Simulation summary

polar orthorhombic zirconia, +2.4% uniaxial deformation along [100] by LDA => volume 11.1 Å³ per atom; vs expt.: unstrained ZrO2 (Pca21): volume 11.28 Å³/atom (diffraction)
tetragonal lead titanate, +0.75% uniaxial deformation along [110] by GGA-PBE => volume 14.0 Å³ per atom; vs expt.: unstrained PbTiO3 (P4mm): volume 12.62 Å³/atom (298 K, diffraction)
wurtzite indium arsenide by GGA-PBE => volume 29.9 Å³ per atom; vs expt.: InAs (F-43m): volume 27.79 Å³/atom (diffraction)
NaCl-type indium monotelluride by PBE+D3(BJ) => volume 29.3 Å³ per atom; vs expt.: volume 29.22 Å³/atom (diffraction)
CsCl-type BeCo by GGA-PBE => volume 8.7 Å³ per atom; vs expt.: volume 8.85 Å³/atom (diffraction)
monoclinic Tl$_2$Na$_3$Ag$_3$Se$_4$ (Cm) by AM05 => volume 26.6 Å³ per atom
Hf$_2$SrBaO$_6$ (P4/mmm), +0.5% uniaxial strain along [001] by GGA-PBE => volume 14.5 Å³ per atom
trigonal K$_2$Sn$_2$Si$_2$O$_7$ (P-3m1) by SevenNet-0 (machine-learned potential) => volume 16.5 Å³ per atom
Ba6SiGeO10 (I-42m) by rigid-ion Morse (force field) => volume 17.3 Å³ per atom
rhombohedral In$_2$Al$_3$N$_5$ (R3m) by GGA-PBEsol => volume 12.4 Å³ per atom
monoclinic GeSiO$_4$ (C2), biaxial ε$_∥$ = -1%, (001) plane by LDA => volume 14.0 Å³ per atom
monoclinic InB$_5$P$_6$ (Cm) by r²SCAN => volume 13.7 Å³ per atom